First-principles data

[r2SCAN+rVV10] TaSn3S5Se3 (Pm): bulk modulus = 33 GPa
[BLYP] RuW2N (P-6m2, No. 187): energy of formation = -0.1 eV per atom
[HSE06 hybrid DFT] sodium auride (Fm-3m, No. 225): volume = 28 Å³ per atom
[r2SCAN meta-GGA] Hf6CNO (P312, No. 149), -1.5% axial strain in the [1-100] direction (remark: without LO-TO splitting): top optical phonon = 614 cm⁻¹
[vdW-DF-cx] ZnPtBa (P63/mmc, No. 194): density of states within about 0.2 eV of the Fermi level = 0.443 states/eV per atom
[Hartree-Fock] Ga2Al5As2Sb5 (R3m): computed smallest direct gap = 6.365 eV
[DFT (PBEsol)] Nb3Ru4Al (I4/mmm): volume = 15 Å³ per atom
[DFT-LDA] Mg2Ca2AsS2Cl (Imm2, No. 44), with the lattice vectors of Ca2Mg2AsSe2Cl: computed smallest direct gap = 1.532 eV
[r2SCAN0+SOC] lanthanum diselenide (Immm, No. 71): computed band gap = 2.7 eV [expt.: LaSe2 (P21/c): band gap 1.06 eV (film, optical transmission)]
[PET-OMAD-S (machine-learned potential)] Mg3ZnSe4 (P-43m): longitudinal speed of sound in a polycrystal = 4.328 km/s, transverse speed of sound in a polycrystal = 2.038 km/s, elastic Debye temperature = 233.0 K
[HSE06+BSE] Na4H2O2BrCl (Pm): binding energy of the lowest direct exciton = 0.811 eV, energy of the lowest bright exciton = 4.228 eV, refractive index at 589 nm with excitons = 1.765
[DFT (PBEsol)] PdAgSrSi2 (I-4m2, No. 119): bulk modulus = 98 GPa